{"compound": "ZrTiMoIr", "space_group": "F-43m", "method": "HISS", "near-Fermi-level density of states (DOS, window half-width ≈ 0.4 eV) [states/eV per atom]": 0.556}
{"compound": "Ca2CuO3 (dicalcium cuprate)", "space_group": "Immm", "method": "r2SCAN", "lattice parameter a [Å]": 3.248, "unit cell dimension b [Å]": 3.785, "cell parameter along the c axis [Å]": 12.10, "measured": "a = 3.259, b = 3.779, c = 12.239 Å (diffraction, on the paper's own axes)"}
{"compound": "Zn4SSe2Te", "space_group": "R3m", "method": "PBEsol", "single-crystal elastic constant C13 [GPa]": 37.17, "single-crystal elastic constant C33 [GPa]": 116.7, "single-crystal elastic constant C44 [GPa]": 24.25, "Poisson's ratio (Voigt–Reuss–Hill average)": 0.304, "isotropic aggregate VP [km/s]": 4.368, "vt (polycrystal) [km/s]": 2.319}
{"compound": "Fe11Ni2Co2Pt", "space_group": "P1", "system": "near configuration", "method": "PBEsol", "near-Fermi-level density of states (DOS, window half-width ≈ 0.4 eV) [states/eV per atom]": 0.929, "spin polarisation near the Fermi level [%]": -32.30, "total spin magnetic moment of the cell [μB]": 33.44, "maximum site-projected spin moment [μB]": 2.673}
{"compound": "Mg14NbBi", "space_group": "P-6m2", "system": "neutral Mg vacancy (next to 12 Mg), 48-site supercell, all Δμ = 0 relative to the elemental phases", "method": "PBEsol", "E_form [eV]": 0.58}
{"compound": "MnIn2SnO6", "space_group": "R-3", "system": "neutral Cu interstitial, 30-atom cell", "method": "r2SCAN", "remark": "not the ground state", "maximum host-atom displacement [Å]": 0.196}
{"compound": "VSnO4", "space_group": "I41md", "system": "(110) surface, 4.6 Å film", "method": "r2SCAN", "near-Fermi-level density of states (DOS, window half-width ≈ 0.2 eV) [states/eV per atom]": 0.229, "spin polarisation near the Fermi level [%]": -1.29, "maximum site-projected spin moment [μB]": 0.024}
{"compound": "Y3PdZn2", "space_group": "P4/mmm", "method": "PBEsol", "single-crystal elastic constant C33 [GPa]": 109.0, "single-crystal elastic constant C44 [GPa]": 41.93, "Poisson's ratio (Voigt–Reuss–Hill average)": 0.289, "isotropic aggregate VP [km/s]": 4.405, "vt (polycrystal) [km/s]": 2.398, "elastic-constant Debye temperature TD [K]": 286.9}
{"compound": "Ba5LaO6", "space_group": "C2/m", "system": "neutral Ba vacancy (site 1 of 3), 36-atom cell, from the pure elements", "method": "r2SCAN+D3(BJ)-ATM", "remark": "doubtful: it includes the strain energy of another functional's geometry", "E_form [eV]": 1.14}
{"compound": "Cu3PSSe3", "space_group": "Cm", "system": "Bi substituting for Se (site 1 of 2), substituted fraction x = 1/12", "method": "TM", "remark": "doubtful: it includes the strain energy of another functional's geometry", "substitutional energy [eV]": 1.36}
{"compound": "(100)-oriented Ag5Cu3 surface", "space_group": "I4mm", "system": "t_film = 5.9 Å", "method": "HSE06", "calculated band gap Eg [eV]": 0.00}
{"compound": "La3BiO", "space_group": "R-3m", "method": "r2SCAN", "lattice parameter a [Å]": 7.166, "cell parameter along the c axis [Å]": 8.801}
{"compound": "GeSSe", "space_group": "Pmm2", "system": "nanosheet, 1-layer", "method": "PET-OMAD-S (machine-learned potential)", "remark": "doubtful: it includes the strain energy of another functional's geometry", "E_form [eV atom⁻¹]": -0.22}
{"compound": "tetragonal Fe2B", "space_group": "I4/mcm", "method": "PBEsol", "net magnetic moment μ [μB/atom]": 1.12, "measured": "saturation moment per atom = 1.27 μB (extrapolated to 0 K)"}
{"compound": "Co3Ga2", "space_group": "P4/mmm", "system": "(110) surface, 4.0 Å film", "method": "HSE03", "remark": "doubtful: it includes the strain energy of another functional's geometry", "γ_surf [J m-2]": 1.03}
{"compound": "SrNi4P2", "system": "(001) film, about 9 Å thick (on the ordered crystal's own axes)", "method": "N12", "near-Fermi-level density of states (DOS, window half-width ≈ 0.2 eV) [states/eV per atom]": 0.901}
{"compound": "In2Ga2PSb3", "space_group": "P3m1", "system": "neutral In-on-Sb antisite (site 3 of 3), 32-atom cell, from the pure elements", "method": "r2SCAN", "remark": "doubtful", "E_form [eV]": 1.17}
{"compound": "MgZn5SSe5", "space_group": "Cm", "system": "neutral Se vacancy (site 5 of 5), simulation box of 36 atoms", "method": "PBEsol", "calculated widest band gap in the vicinity of the Fermi level [eV]": 1.711, "calculated energy of the lowest unoccupied state relative to the highest occupied state [eV]": 1.711}
{"compound": "(010)-oriented Ta2Co3Cu3 surface", "space_group": "Cm", "system": "t_film = 7.2 Å", "method": "PBEsol", "near-Fermi-level density of states (DOS, window half-width ≈ 0.2 eV) [states/eV per atom]": 0.965, "spin polarisation near the Fermi level [%]": -11.81, "maximum site-projected spin moment [μB]": 1.102}
{"compound": "Pd4Au4Bi", "system": "film, in (100) orientation,, about 9 Å thick, orientation given in the ordered crystal's axes, with cadmium in place of the outermost gold", "method": "HISS", "near-Fermi-level density of states (DOS, window half-width ≈ 0.2 eV) [states/eV per atom]": 0.377}
{"compound": "Ti3AuH3", "space_group": "Pm-3n", "method": "PBEsol", "near-Fermi-level density of states (DOS, window half-width ≈ 0.4 eV) [states/eV per atom]": 0.551}
{"compound": "CaNbRh", "space_group": "P4/nmm", "system": "Zr substituting for Ca, substituted fraction x = 1/8", "method": "SOGGA", "substitutional energy [eV]": 0.55}
{"compound": "Ca2LaAgF8", "space_group": "I4/mmm", "system": "neutral Ag-on-Ca antisite, simulation box of 24 atoms", "method": "mBJ", "total spin magnetic moment of the cell [μB]": 1, "maximum site-projected spin moment [μB]": 0.313}
{"compound": "Bi2TaNbO8", "space_group": "P2", "method": "mBJ", "median optical transition energy E_med [eV]": 7.283}